rock-salt LaS (space group Fm-3m)
functional: optB88-vdW
elastic constant C44: 17.85 GPa
Poisson's ratio (Hill average): 0.312
longitudinal speed of sound in a polycrystal: 4.919 km/s
transverse speed of sound in a polycrystal: 2.572 km/s
elastic Debye temperature: 290.6 K
experiment: Debye temperature 276 K (calorimetric, low-temperature specific heat)

HfTiNb2N4 (space group P2/m), +0.75% biaxial strain in the (001) plane
functional: r²SCAN
longest distance from Hf to its first shell of neighbours: 2.193 Å
strain normal to the (001) plane: -0.752 %

HfGe4SiN8 (space group C2/m, No. 12)
functional: rev-vdW-DF2
calculated band gap: 0.86 eV

fluorite-type SnO2 (space group Fm-3m)
functional: DFT-LDA
remark: doubtful
elastic constant C12: 68.98 GPa
Poisson's ratio (Hill average): 0.358
experiment: SnO2 (P42/mnm): Poisson's ratio 0.29 (single crystal, Voigt-Reuss-Hill average of ultrasonic elastic constants)

beta-tridymite SiO2 (space group P63/mmc), +1.6% biaxial strain in the (10-10) plane
functional: GLLB-SC
remark: doubtful
hole mass (harmonic mean over directions): 1.783 m_e

HfSi2N4 (space group R3m, No. 160)
functional: DFT-LDA
calculated smallest direct gap: 2.404 eV

Ta2WMoSi8 (space group Cmm2), -1% biaxial strain in the (100) plane
functional: GGA-PBE
volume: 14.0 Å³/atom

Cd6Se5Te (space group Cm), +0.75% biaxial strain in the (010) plane
functional: r²SCAN
energy relative to the unstrained cell: 0.599 meV/atom
mean in-plane stress, positive in tension: 0.525 GPa

SrPbTi2O6 (space group Pmm2, No. 25)
functional: GGA-PBE
static permittivity: 25.6
experiment: SrPbTi2O6 (alloy, P4mm): static permittivity 813 (298 K, dielectric measurement at 100 Hz)

Cd3In (space group Pm-3m), on the lattice of Ag3In
functional: GGA-PBE
bulk modulus: 127 GPa

WMoSe4, sheet, +2% biaxial strain in its plane
functional: GGA-PBE
lowest optical phonon at the zone centre (negative if imaginary): 95.86 cm⁻¹

PbGe2 (space group P-3m1, No. 164)
functional: DFT-LDA
volume: 26.7 Å³/atom

MnCoPdNi (space group Pmm2, No. 25), -1% biaxial strain in the (001) plane
functional: WC
density of states within about 0.2 eV of the Fermi level: 0.793 states/eV per atom
mean Fermi velocity: 2.804 10⁵ m/s
spin polarisation near the Fermi level: -49.37 %
largest spin moment on one atom: 3.343 μB

Sb2S3 (space group C2/m, No. 12)
functional: DFT-LDA
calculated smallest direct gap: 1.024 eV
experiment: Sb2S3 (Pnma): smallest direct gap 1.72 eV (single crystal, direct, optical absorption)

rhombohedral KNbO3
functional: GGA-PBE
remark: doubtful
hole mass (harmonic mean over directions): 1.747 m_e

NaCuCl2 (space group R-3m, No. 166), on the lattice of NaCuBr2
functional: r2SCAN+rVV10
remark: doubtful
hole mass (harmonic mean over directions): 3.319 m_e